Simulation summary

Calculations on YAg2GaS4 (I-4, tetragonal) with MS-B86bl yield a directional harmonic mean hole mass ⟨1/mh*⟩⁻¹ of 2.040 mₑ. Calculations on bismuth metasilicate (Bi2SiO5) (Cmc21, orthorhombic) (+3.6% shear strain between [001] and [010]) with SevenNet-l3i5+D3(BJ) (machine-learned potential) yield a strain energy per atom of 2.820 meV atom⁻¹ and a shear stress σs of 1.801 GPa. Calculations on NbPtCu4 (F-43m, cubic) (+0.8% biaxial strain in the (110) plane) with PBEsol yield a volume of 12.8 A^3/atom. With N12, we obtain for CsKIn2O2 (Cm, monoclinic) a volume of 25.7 A^3/atom. With r²SCAN, we obtain for K2SrZn2S4 (C2/m, monoclinic) a directional harmonic mean hole mass ⟨1/mh*⟩⁻¹ of 0.967 mₑ. In experiments on unstrained B (R-3m), a = 4.916, c = 12.575 Å (powder X-ray diffraction). In experiments on unstrained B (phase not stated), the density is 2.3 g/cm³ (crystalline). With r²SCAN, we obtain for alpha-boron (+1.5% uniaxial strain along [11-20]) a unit cell dimension a of 4.903 Å, a cell length c of 12.51 Å, a ρ of 2.460 g/cc, a mean nearest-neighbor separation of 1.721 Å, a minimum first-shell coordination distance d_min of B of 1.668 Å and a longest B bond length in the first coordination shell of 2.075 Å. Calculations on Cs4AuBr2Cl (P2/m, monoclinic) with PBEsol+SOC (remark: doubtful: it includes the strain energy of another functional's geometry) yield a formation energy from the elements of -1.46 eV/atom. When CaO (Fm-3m) is measured, the volume is 13.94 Å³/atom (298 K, diffraction). Calculations on calcium oxide (CaO) (Cmcm, orthorhombic) with MACE-MPA-0+D3(BJ) (machine-learned potential) yield a volume of 14.8 A^3/atom. Calculations on ZnAl2SnN4 (I-4) with MACE-MPA-0 (machine-learned potential) yield a modulus of rigidity (Hill average) of 85.80 GPa, a polycrystalline Young's modulus (Hill) of 220.9 GPa, a C11 of 234.6 GPa, a C12 of 142.7 GPa, a C13 of 141.0 GPa and a C33 of 237.8 GPa. Calculations on Mg4Ag3PtSb4 (P-43m, cubic) with PET-OMAD-S (machine-learned potential) yield a modulus of rigidity (Hill average) of 20.68 GPa, a polycrystalline Young's modulus (Hill) of 56.30 GPa, a highest Γ-point phonon frequency of the simulation cell of 230.6 cm⁻¹, a ΔE_mix vs. F-43m MgPtSb and F-43m MgAgSb of 1.347 meV atom⁻¹, a Poisson's ratio (Voigt–Reuss–Hill average) of 0.361 and a longitudinal wave speed cL in a polycrystal of 3.708 km s⁻¹. Calculations on TiSi3C4 (Amm2, orthorhombic) (-2% biaxial strain in the (001) plane) with PET-OMat-S (machine-learned potential) yield an isotropic average of the lattice thermal conductivity tensor at 300 K of 106.4 W/(m·K) and a mean phonon thermal conductivity κph at 300 K, excluding phonon-isotope scattering of 116.9 W/(m·K). With PBEsol, we obtain for CsNaH2 (R3m, rhombohedral) a formation energy from the elements of -0.11 eV/atom.